First-principles data

Formula, Symmetry, System, Functional, Remark, Result, experimental value
rhombohedral GeO2Pd, R-3m, -, MACE-MPA-0 (machine-learned potential), -, average volume per atom 12.5 Å^3/atom, -
CdI2-type tin diselenide, -, -, PBE+D3(BJ), -, a-axis lattice constant 3.841 angstrom; unit-cell edge length c 6.004 angstrom; ρ 5.988 g/cm3; mean distance to the closest neighbouring atom 2.731 angstrom, "a = 3.81, c = 6.14 Å (single crystal), density = 6.01 g/cm³ (trigonal)"
BaCaTi2O6, Pm, -, SevenNet-l3i5 (machine-learned potential), doubtful, min. optical phonon freq. at Γ (imag. as negative) -59.07 cm⁻¹, -
orthorhombic FeK2O4Tl3, Ibam, -, PBE+U, -, maximum site-projected spin moment 4.120 Bohr magnetons, -
monoclinic C2Ge2Si3Sn, Cm, ε_biax = +0.5% in the (010) plane, LDA, -, density of states N(E) averaged over approximately E_F ± 0.2 eV 0.253 states/eV per atom, -
monoclinic HfMoO8W2, P2/m, -, r2SCAN, -, average volume per atom 11.5 Å^3/atom, -
M'-type yttrium tantalate, -, -, MACE-MPA-0+D3(BJ) (machine-learned potential), -, average volume per atom 12.4 Å^3/atom, volume = 12.21 Å³/atom (diffraction)
face-centered cubic molybdenum, -, -, PBE, doubtful: the cell is unstable against strain in DFT, second-order elastic constant C11 109.8 GPa; second-order elastic constant C12 303.0 GPa; second-order elastic constant C44 -14.53 GPa, -
rhombohedral Br3Cl3CrNi, R3, -, rev-vdW-DF2, -, formation enthalpy -0.87 eV/atom, -
orthorhombic AgCa, Cmcm, -, r2SCAN, -, a-axis lattice constant 4.086 angstrom; unit-cell edge length b 11.32 angstrom; unit-cell edge length c 4.645 angstrom; ρ 4.573 g/cm3; mean distance to the closest neighbouring atom 3.016 angstrom, "a = 4.08, b = 11.48, c = 4.65 Å (diffraction, on the paper's own axes)"
orthorhombic AlMnO4Tl2, Imma, -, PBE+U, -, net magnetic moment μ 0.00 μ_B/atom, -
21R-silicon carbide, -, ε_biax = +1% in the (0001) plane, PBEsol, -, m_e* 0.43 m_e, unstrained SiC (phase not stated): electron mass = 0.6 m_e (mean value)
cubic AgMnSi, F-43m, -, PBE, -, formation enthalpy 0.37 eV/atom, -
rock-salt magnesium sulfide, -, -1% strain applied along the [001] axis, HSEsol, -, computed bandgap energy 3.73 eV, -
monoclinic ordered PbS0.5Se0.5, C2/m, -, MACE-MPA-0 (machine-learned potential), -, compression modulus 46 GPa, -
HfSi3O8, C2, -, PBE, doubtful, direction-averaged hole mass m_h (harmonic mean) 4.870 m_e, -